Calculated properties

Task: estimate the HSE06 with spin-orbit coupling result for BaAuH (P-6m2).
Answer: spin splitting at the conduction edge in HSE06 331 meV, band gap with spin-orbit coupling in HSE06 1.88 eV, spin splitting at the valence edge in HSE06 0.000 meV, Rashba coefficient of the valence edge in HSE06 0.00 eV Å, excess of the least direct gap over the band gap with spin-orbit coupling in HSE06 0.57 eV and valley splitting of the valence edge in HSE06 0.000 meV

Q: What does HSE06 give for monoclinic S2 Sb1 Tl1 (C2/c)?
A: The calculated least direct gap is 1.82 eV.
In the lab, S2 Sb1 Tl1 (P-1) shows a smallest direct gap of 1.69 eV (300 K, reflectivity).

Task: estimate the r2SCAN+rVV10 result for tetragonal Mo1 Se1 Ta1 (P4/nmm).
Answer: density 10.74 g/cm³, energy above competing phases 159 meV/atom, cohesive energy 6.08 eV/atom and states at Fermi level 0.57 per eV per atom

Q: What does r2SCAN give for tetragonal Ba1 Bi1 Sn2 (P4/mmm)?
A: The width of the hyperbolic range of photon energy is 0.00 eV, the chroma C* is 4, the lightness L* is 90, the redness a* is -1, the yellowness b* is 4 and the least plasma energy over polarisations is 5.90 eV.

Task: estimate the r2SCAN+rVV10 result for Hg4SbTe3 (P-43m).
Answer: density 7.91 g/cm³, energy above competing phases 79 meV/atom, cohesive energy 1.68 eV/atom and states at Fermi level 0.42 per eV per atom

Q: What does PBEsol give for hexagonal Ni1 Si1 Y1 (P-6m2)?
A: The density is 5.61 g/cm³ and the states at Fermi level is 0.81 per eV per atom.

Task: estimate the r2SCAN result for SrPt3In2 (P6mm).
Answer: volume 21.2 Å³ per atom

Q: What does r2SCAN give for tetragonal Na2 O7 P2 Zn1 (P42/mnm)?
A: The volume is 12.7 Å³ per atom.
In experiments on it, the volume is 12.65 Å³/atom (diffraction).

Q: What does PBEsol, from the optical spectrum give for CaCu4Al (Cmmm) (wavelength: 800, thickness: 10)?
A: The plasma energy of the free electrons is 6.82 eV.

Q: What does PBEsol give for orthorhombic Rh1 V1 (Cmmm)?
A: The phonon-limited resistivity at 300 K along the best direction is 18.29 μΩ cm, the ratio of the highest to the lowest resistivity by direction is 1.70, the phonon-limited resistivity at 77 K by Ziman's formula is 2.78 μΩ cm, the rise of the phonon-limited resistivity with temperature at 300 K is 0.38 % per K, the Drude lifetime of the electrons at 300 K is 13.1 fs and the plasma energy in PBEsol is 4.06 eV.

Task: estimate the r2SCAN result for orthorhombic Ca1 Ge2 Li1 (Pnma).
Answer: spin polarisation of the current, negative for the minority spin 0.0 %, lowest plasma frequency of any direction 2.05 eV, highest plasma frequency of any direction 3.76 eV, resistivity times mean free path 29.2 10⁻¹⁶ Ω m², resistivity times mean free path, along the best axis 17.5 10⁻¹⁶ Ω m² and resistivity times mean free path, along the worst axis 49.5 10⁻¹⁶ Ω m²

Q: What does a calculation of effective masses (r2SCAN on HSE06's structure, without spin-orbit coupling) give for tetragonal Cu1 O4 Ra2 Sc1 (P4/mmm)?
A: The hole mass in the lightest direction is 3.44 mₑ, the hole mass in the heaviest direction is 5.38 mₑ, the holes' distance to the next band at their edge is 0.00 eV, the electrons' least distance to the next band, among the states near their edge is 0.98 eV and the holes' least distance to the next band, among the states near their edge is 0.00 eV.

Q: What does r2SCAN+rVV10 give for monoclinic Hg1 Rb1 S3 Y1 (P21/m)?
A: The volume is 28.5 Å³ per atom.

Task: estimate the r2SCAN+rVV10 result for rhombohedral C1 Cl1 F5 (R3m).
Answer: calculated least direct gap 3.61 eV

Task: estimate the HSE06 result for NaAgF4 (I4/mcm).
Answer: calculated band gap 3.72 eV

Q: What does HSE06 give for Na2HgSiS4 (I-4)?
A: The calculated band gap is 3.26 eV.

Q: What does r2SCAN give for Mg2IrSn2 (I41/amd)?
A: The redness a* less yellowness b* is -1.

Q: What does derived from G₀W₀@r2SCAN give for trigonal As4 Ge1 Te7 (P-3m1)?
A: The calculated mismatch between the G0W0 gap and 0.95 eV is 0.65 eV.

Task: estimate the r2SCAN result for KLaBi2O6 (R3).
Answer: density 7.15 g/cm³, energy above competing phases 63 meV/atom and cohesive energy 4.50 eV/atom

Task: estimate the phonons alone in r2SCAN, at 300 K result for trigonal Ba3Ge2C6H3 (P3m1).
Answer: mean free path of electrons at 300 K in r2SCAN 25.4 nm

Q: What does r2SCAN+rVV10 give for triclinic K2 Si1 Te3 (P-1)?
A: The net moment is 0.00 μB per atom.

Task: estimate the HSE06 result for triclinic Br1 Cl4 Zr1 (P-1).
Answer: calculated least direct gap 3.14 eV

Q: What does r2SCAN give for monazite-type BiPO4 (P21/c)?
A: The net moment is 0.00 μB per atom.

Q: What does r2SCAN+rVV10 give for monoclinic Br1 N1 O2 Rb2 (Cm)?
A: The net moment is 0.00 μB per atom.